According to DFT (PBE), CuPt-ordered In₀.₅Al₀.₅P [R3m] has a volume per atom of 23.5 A^3/atom.

At the r2SCAN meta-GGA level, Ti2Ru2IrRhAl2 [I4mm] shows a volume per atom of 13.9 A^3/atom.

At the DFT (PBE) level, triclinic PbGeSi₁₀ [P1] shows a volume per atom of 22.0 A^3/atom.

According to MACE-MPA-0 (machine-learned potential), tetragonal NiFe [P4mm] has a volume per atom of 11.5 A^3/atom. Experimentally, NiFe (P4/mmm) has a volume of 11.49 Å³/atom (diffraction).

At the MACE-MPA-0+D3(BJ) (machine-learned potential) level, monoclinic ZrSn₃S₈ [P2/m] shows a volume per atom of 22.2 A^3/atom.

According to r2SCAN+D3(BJ), monoclinic HfCl₄ [P2/c] has a volume per atom of 26.8 A^3/atom. Measurements on HfCl4 (P2/c) find a volume of 27.35 Å³/atom (diffraction).

According to PET-OMat-S (machine-learned potential), triclinic In₄AlSb₄As [P1] has a volume per atom of 33.6 A^3/atom.

According to DFT (PBEsol), orthorhombic ScTaO₄ [Cmc2₁] has a volume per atom of 12.6 A^3/atom.

At the DFT (PBEsol) level, trigonal GaInAsSb [P3m1] shows a volume per atom of 28.3 A^3/atom.

According to DFT (PBE), hexagonal Ti₃Ni₃GeSi₂ [P6̄] has a volume per atom of 13.5 A^3/atom.

According to MACE-MPA-0 (machine-learned potential), tetragonal HfZrGe₂O₈ [I4̄] has a volume per atom of 10.7 A^3/atom.

According to DFT (PBEsol), orthorhombic HfTi₂V₂N₅ [Immm] has a volume per atom of 9.5 A^3/atom.

According to DFT-LDA, tetragonal MgCdGe₂As₄ [I4̄] has a volume per atom of 24.4 A^3/atom.

At the DFT (PBE) level, monoclinic SrCu₂N₂ [P2/m] shows a volume per atom of 14.6 A^3/atom.

At the PET-OMat-S (machine-learned potential) level, monoclinic ordered RuGe₀.₅Si₀.₅ [P2₁] shows a volume per atom of 14.0 A^3/atom.

At the DFT (PBEsol) level, MgO [Fm-3m] shows a volume per atom of 9.4 A^3/atom. Experimentally, it has a volume of 9.33 Å³/atom (298 K, diffraction).